Simulation summary

Formula & Space group & System & lab value & Theory & Remark & Result \\
\hline
ZrTaNi$_{2}$Ge$_{4}$ & P4mm, #99 & - & - & SevenNet-l3i5 (machine-learned potential) & - & lowest zone-centre optic mode frequency (negative when imaginary) 93.92 1/cm \\
Mg$_{4}$CuGa & I422, #97 & - & - & N12-SX & - & computed energy gap 0.0 eV \\
Ga$_{4}$N$_{3}$P & Amm2, #38 & - & - & PBEsol & - & volume 13 Å^3/atom \\
AgSO$_{3}$ & P2$_{1}$/m, #11 & - & - & PBEsol & - & bulk modulus B 48 GPa \\
In$_{2}$PAs & P$\bar{4}$m2, #115 & - & - & LDA & - & transverse sound velocity v$_{t}$ of the polycrystalline aggregate 2.398 km/s; elastic Debye temperature θ$_{D}$ 269.6 K \\
RuNi$_{2}$Al$_{3}$ & P$\bar{3}$m1, #164 & +0.75% biaxial strain parallel to (11$\bar{2}$0) & - & HSE06 & - & volume 12 Å^3/atom \\
PdNi$_{4}$Cu$_{4}$In$_{3}$ & P3m1, #156 & at a pressure of 6 GPa & - & PBEsol & - & density of states within about 0.4 eV of the Fermi energy 0.512 states/eV per atom \\
Zn$_{2}$CrAl$_{3}$O$_{8}$ & R$\bar{3}$m, #166 & - & - & revTPSS & doubtful & hole effective mass (harmonic mean over directions) 4.819 m_0 \\
LiAgSO$_{4}$ & I$\bar{4}$, #82 & - & - & PBEsol & - & bulk modulus B 49 GPa \\
BP & P6$_{3}$/mmc, #194 & +0.75% biaxial strain parallel to (0001) & unstrained BP (F-43m): volume 11.77 Å³/atom (diffraction) & GFN1-xTB (tight binding) & - & volume 17 Å^3/atom \\
ZrCo$_{3}$ & Pm$\bar{3}$m, #221 & - & - & PBEsol & - & elastic modulus C$_{12}$ 162.6 GPa; elastic modulus C$_{44}$ 105.2 GPa; maximum local spin moment 0.986 μ_B; ν$_{H}$ 0.326; isotropic aggregate V$_{P}$ 5.776 km/s; transverse sound velocity v$_{t}$ of the polycrystalline aggregate 2.936 km/s \\
Pt$_{2}$Co$_{3}$In$_{3}$ & P$\bar{6}$2m, #189 & - & - & r2SCAN & - & magnetization M 0.7 μB/atom \\
C$_{6}$F$_{6}$ & P2$_{1}$/c, #14 & - & - & r2SCAN+D3(BJ) & - & bulk modulus B 10 GPa \\
Li$_{2}$Ba$_{7}$Sn$_{2}$P$_{12}$O$_{40}$ & P$\bar{1}$, #2 & - & - & MACE-MPA-0 (machine-learned potential) & - & lowest zone-centre optic mode frequency (negative when imaginary) 39.21 1/cm \\
Rb$_{3}$NbCO$_{8}$ & Cm, #8 & - & - & mTASK & - & computed energy gap 5.1 eV \\
Mn$_{5}$Os & Amm2, #38 & - & - & TM & doubtful: it includes the strain energy of another functional's geometry & E$_{f}$ 0.1 eV per atom \\
Mg$_{2}$TiPb & P4/mmm, #123 & lattice parameters set to Mg$_{2}$TiHg values & - & MACE-MPA-0 (machine-learned potential) & - & elastic modulus C$_{44}$ 57.92 GPa; ν$_{H}$ 0.259; isotropic aggregate V$_{P}$ 4.473 km/s; transverse sound velocity v$_{t}$ of the polycrystalline aggregate 2.551 km/s; elastic Debye temperature θ$_{D}$ 312.8 K \\
Be$_{8}$ZrTa$_{3}$ & Fmmm, #69 & - & - & PET-OMat-S (machine-learned potential) & - & volume 12 Å^3/atom \\
MnIr3Al2 & P4/mmm & - & - & MACE-MPA-0 (machine-learned potential) & not the ground state & E$_{f}$ -0.7 eV per atom \\
Nb$_{2}$RuPd$_{3}$Si$_{4}$ & P$\bar{4}$m2, #115 & at a pressure of 15 GPa & - & MS-PBEl & - & density of states within about 0.2 eV of the Fermi energy 0.467 states/eV per atom \\
Sc4RuPd2Zn & R-3m & - & - & PBEsol & - & volume 17 Å^3/atom \\
HgBe$_{3}$S$_{3}$Te & P3m1, #156 & - & - & PET-MAD-S 1.6+D3(BJ) (machine-learned potential) & - & VRH shear modulus G 35.28 GPa; modulus of elasticity (Hill average) 90.72 GPa; elastic modulus C$_{11}$ 110.8 GPa; elastic modulus C$_{12}$ 42.65 GPa; elastic modulus C$_{13}$ 41.42 GPa; elastic modulus C$_{33}$ 174.6 GPa \\
Ba$_{2}$MnTaO$_{6}$ & Fm$\bar{3}$m, #225 & - & - & PBEsol+DMFT & - & computed energy gap 0.6 eV \\
In$_{4}$GaSb$_{5}$ & I$\bar{4}$, #82 & - & - & r2SCAN & - & volume 34 Å^3/atom \\